Gd2Ni2In [Cmmm] was studied in r²SCAN, where its largest atomic moment equals 7.08 μB, its magnetisation equals 0.00 T and its size of the spin polarisation at Fermi level equals 0.0 %.
LaBi2Te2F2 [R-3m] was studied in r²SCAN+rVV10, where its volume equals 27.0 Å³/atom.
Within r²SCAN, K2BiTaO6 [R-3m] is found to have a density of 6.93 g/cm³, an energy above competing phases of 39 meV/atom and a cohesive energy of 4.97 eV/atom.
RhIr₃GeSi₃ [Pm] (treated as non-magnetic) was studied in r²SCAN, where its formation energy equals -0.66 eV/atom.
Within RPBE, lithium metahafnate [C2/c] (compare: structure) is found to have a band gap in RPBE of 4.48 eV.
Within HSE, brownmillerite-type Sr₂In₂O₅ is found to have a computed band gap of 2.30 eV.
FeNbTe₂ [P3m1] was studied in r²SCAN+rVV10, where its density equals 6.83 g/cm³, its energy above competing phases equals 109 meV/atom, its cohesive energy equals 4.48 eV/atom and its states at Fermi level equals 0.17 per eV per atom.
TiNbMo [P4/nmm] was studied in r²SCAN, where its magnetic moment equals 0.00 μB/atom.
ZrWCoB₆ [Pmma] was studied in r²SCAN, where its volume equals 8.7 Å³/atom.
hafnium dioxide [I4/m] was studied in r²SCAN, where its density equals 7.36 g/cm³, its energy above competing phases equals 145 meV/atom and its cohesive energy equals 7.67 eV/atom. Experiment gives HfO2 (phase not stated) a cohesive energy of 7.815 eV per atom (heats of formation). Experiment gives HfO2 (tetragonal, P42/nmc) a density of 10 g/cm³ (high-temperature form).
CsLiSnAs₂ [I-4m2] was studied in r²SCAN+rVV10, where its formation energy equals -0.60 eV/atom.
Within r²SCAN, MgSiO₂(OH)₂ [Pm] is found to have a formation energy of -2.20 eV/atom.
Within r²SCAN+U, Sr₂CoSi₂O₇ [P4₂/mnm] is found to have a magnetic moment of 0.00 μB/atom. In experiments on Sr2CoSi2O7 (P-421m), the saturation moment per atom is 0.2917 μB (single crystal, in a saturating field, 2 K, high-field magnetization up to 32 T).
Within r²SCAN+rVV10, YMoSbO₆ [P-42₁m] is found to have a computed band gap of 2.92 eV.
LiMnF₃ [R3c] was studied in HSE, where its computed band gap equals 5.65 eV.
Within r²SCAN+U+rVV10, CuMn₃Cl₈ [C2/m] is found to have a density of 3.33 g/cm³ and an energy above competing phases of 41 meV/atom.
Within r²SCAN+rVV10, Na₄Ti₁₁O₂₄ [P2₁/m] is found to have a shear modulus of 33 GPa and a Young's modulus of 85 GPa.
Mn₂CrSbO₆ [R3] was studied in r²SCAN+rVV10, where its largest atomic moment equals 4.09 μB, its magnetisation equals 0.00 T and its lead of parallel spins over the best other order equals -51 meV per magnetic atom. Measurements on Mn2CrSbO6 (P21/c) find an ordered moment of 4.8 μB (for Mn, 2 K, neutron powder diffraction).
RbBa₂Br₅ [I4/mcm] was studied in GGA-PBE, where its density equals 4.10 g/cm³, its energy above competing phases equals 34 meV/atom and its cohesive energy equals 3.54 eV/atom.
NbNiAl [Cmcm] was studied in r²SCAN (remark: the magnetic order is undecided), where its magnetic moment equals 0.28 μB/atom.
LiMgVF₇ [Imma] was studied in r²SCAN+U, where its density equals 2.68 g/cm³ and its energy above competing phases equals 55 meV/atom.
Within r²SCAN+U+rVV10, barium metagermanate [P6₃mc] (treated as non-magnetic) is found to have a formation energy of -2.50 eV/atom.
Within an optimally tuned hybrid, Li3PS4 [P-43m] is found to have a computed band gap of 5.84 eV.
Within r²SCAN+rVV10, CsLuZnSe₃ [Cmcm] is found to have a density of 5.88 g/cm³, an energy above competing phases of -32 meV/atom and a cohesive energy of 4.15 eV/atom.
LiCu₃I₄ [P-43m] was studied in HSE, where its computed band gap equals 3.23 eV.
Within r²SCAN, Dy₂TeS₂ [Immm] is found to have a formation energy of -2.17 eV/atom.
Within r²SCAN+D3, SiH3 [P21/c] is found to have a formation energy of 0.02 eV/atom.
Within r²SCAN, Nb₃InH [Ama2] is found to have a magnetic moment of 0.00 μB/atom.
Within HSE, LiCu2PS4 [I-42m] is found to have a computed band gap of 2.86 eV.
Within HISS, SrBi₂O₆ [P6₃/mcm] is found to have a computed band gap by HISS of 3.30 eV and a computed excess of the least direct gap over the band gap by HISS of 0.25 eV. In experiments on SrBi2O6 (P-31m), the optical gap is 2.0 eV (diffuse reflectance).
Within r²SCAN, YMn₂H₆ [F-43m] is found to have a largest atomic moment of 4.17 μB and a magnetisation of 0.00 T.
CuPa₂O₆ [Cmce] was studied in r²SCAN, where its largest atomic moment equals 0.67 μB, its magnetisation equals 0.00 T and its lead of parallel spins over the best other order equals -1 meV per magnetic atom.